Calculated properties

crystal	space group	system	method	remark	result	experiment
lithium oxide	Fm-3m, no. 225	+3% strain applied along the [001] axis	PBEsol	without LO-TO splitting	highest Γ-point phonon frequency 536 cm⁻¹	unstrained Li2O (antifluorite, Fm-3m): highest zone-centre phonon 520 cm⁻¹ (powder, Raman spectroscopy)
palladium monotelluride	R3m, no. 160	-	PBEsol	-	min. optical phonon freq. at Γ (imag. as negative) 78.41 cm⁻¹	-
ZnCd2O3 (zinc cadmium oxide)	Cmc21, no. 36	-	r2SCAN+rVV10	-	electron effective mass 0.07 m_e	-
Al5N2P3	Imm2, no. 44	-	HSE06	-	calculated energy band gap 0.78 eV	-
Mg4SnGeO8	F-43m, no. 216	-	MACE-MPA-0 (machine-learned potential)	-	min. optical phonon freq. at Γ (imag. as negative) 156.1 cm⁻¹	-
BaBi2O4	C2/m	-	HSE06+D3(BJ)	-	calculated lowest direct band-gap energy E_dir 3.703 eV	-
wolframite InTaO4	P2/c	-	PBEsol	-	formation energy from the elements -2.41 eV atom⁻¹	-
NaCu2VSe4 (sodium copper vanadium selenide)	P-42m, no. 111	-	PBEsol	without LO-TO splitting	highest Γ-point phonon frequency 359 cm⁻¹	-
In3Al2PSb4	R3m, no. 160	(0001) biaxial strain, ε = +1%	r2SCAN	-	out-of-plane strain normal to (0001) -0.535 %	-
Ag2CuPSe4	I-4, no. 82	-	HSE06	-	electron effective mass 0.14 m_e	-
Na4InI5 (sodium indium iodide)	Immm, no. 71	at the lattice parameters of Na4AgI5	r2SCAN+D4	-	calculated energy band gap 2.31 eV	-
intermetallic ZrAuZn2	P4/mmm, no. 123	-	PBEsol	-	min. optical phonon freq. at Γ (imag. as negative) 86.31 cm⁻¹; basal-plane ρ_e-ph at 300 K 29.32 μΩ·cm; ρ_c (phonon-limited, 300 K) 71.78 μΩ·cm; dimensionless electron–phonon coupling λ_el-ph 0.989; 300 K electron mean free path 2.734 nm	-
LaSi2NbO8	I-4	-	r2SCAN	-	volume per atom 10.7 Å³/atom	-
Ba3SrPb2S8 (barium strontium lead sulfide)	C2, no. 5	-	r2SCAN	-	volume per atom 30.3 Å³/atom	-
Mg2Nb2S7 (magnesium niobium sulfide)	C2/m, no. 12	-	r2SCAN	-	volume per atom 24.8 Å³/atom	-
GaAl6BN8	F-43m	at 3 GPa	r2SCAN	-	min. optical phonon freq. at Γ (imag. as negative) 202.7 cm⁻¹; mean κ_lat (T = 300 K) 36.78 W/(m K); average lattice thermal conductivity of the isotopically pure crystal at 300 K 37.62 W/(m K)	-
intermetallic YSc2Rh3	P4/mmm, no. 123	-	PET-OMAD-S (machine-learned potential)	-	volume per atom 17.2 Å³/atom	-
gallium phosphide	P42/mnm, no. 136	-	PET-OMAD-S (machine-learned potential)	without LO-TO splitting	highest Γ-point phonon frequency 383 cm⁻¹	GaP (F-43m): highest zone-centre phonon 364.2 cm⁻¹ (far-infrared ellipsometry)
CoNbVO6 (cobalt niobium vanadium oxide)	P1, no. 1	-	SevenNet-l3i5 (machine-learned potential)	without LO-TO splitting	highest Γ-point phonon frequency 897 cm⁻¹	-
LiSnBr3	P21/m	-	r2SCAN	without LO-TO splitting	highest Γ-point phonon frequency 329 cm⁻¹	-
β-diniobium carbide	-	-	SOGGA11	-	density of states N(E) averaged over approximately E_F ± 0.2 eV 0.480 states/eV per atom	-
arsenic triselenide	P-3m1, no. 164	-	HSE06+D3	-	calculated lowest direct band-gap energy E_dir 1.038 eV	As2Se3 (phase not stated): smallest direct gap 2.0 eV (single crystal, 300 K, optical absorption)
Zr3V3N4 (zirconium vanadium nitride)	R32, no. 155	-	optB88-vdW	-	formation energy from the elements -1.27 eV atom⁻¹	-
LaInCu2O4 (lanthanum indium copper oxide)	P-3m1, no. 164	-	PBEsol	-	formation energy from the elements -1.69 eV atom⁻¹	-